Calculated properties

With PBEsol, we obtain for rock-salt GaTe [Fm-3m] (-3% [111] uniaxial strain, lateral dimensions fixed) a mean density of states in a window of roughly ±0.2 eV centred on EF of 0.377 states/eV per atom, a mean Fermi velocity ⟨vF⟩ of 11.95 10⁵ m/s, an E(ε) − E(0) of 5.388 meV/atom and an axial stress under uniaxial loading (tensile positive) of -2.516 GPa.
With PBEsol, we obtain for PbCd2S2Te [Imm2] (constrained to the Cd2HgS2Te lattice) (remark: without LO-TO splitting) a maximum zone-center phonon frequency (no LO-TO splitting) of 318 cm-1.
Calculations on Ga2ZnS2Te2 [C2] with HSE06 yield a calculated energy band gap of 1.79 eV.
In experiments on BiMgK (P4/nmm), the band gap is 0.02 eV (single crystal, 5.2 K, scanning tunnelling spectroscopy). With QSGW, we obtain for BiMgK [P4/nmm] a calculated energy band gap of 1.28 eV.
Calculations on SrCP2 [R-3m] with r2SCAN yield a formation energy from the elements of -0.20 eV atom⁻¹.
Calculations on Hg2Cd4Se2TeS3 [C2] (under 2 GPa pressure) with DSH+SOC yield a calculated energy band gap of 1.28 eV.
With r2SCAN, we obtain for Pt3BaSi2 [P6/mmm] an atomic volume of 18.6 Å³ per atom.
With r2SCAN, we obtain for AlGaNP [P3m1] (uniaxial strain ε = -2.25% along [11-20]) a calculated energy band gap of 0.00 eV.
Calculations on Al2InSb3 [I-4m2] with PBEsol yield a calculated direct gap Eg,dir of 0.778 eV.
Calculations on Ca6S5Se [C2/m] (uniaxial strain ε = -1% along [100]) with r2SCAN (remark: without LO-TO splitting) yield a maximum zone-center phonon frequency (no LO-TO splitting) of 278 cm-1.
Calculations on RbKTe [P4/nmm] with evGW0@r2SCAN yield a calculated energy band gap of 3.67 eV.
With PBEsol, we obtain for Ta2Nb2CN2 [Imm2] a mean density of states in a window of roughly ±0.2 eV centred on EF of 0.442 states/eV per atom, a Voigt–Reuss–Hill shear modulus of 161.5 GPa, an E_Hill of 410.7 GPa, a νH of 0.271, a polycrystalline longitudinal elastic wave velocity vl of 6.617 km/s and an aggregate shear-wave velocity VS of 3.706 km/s.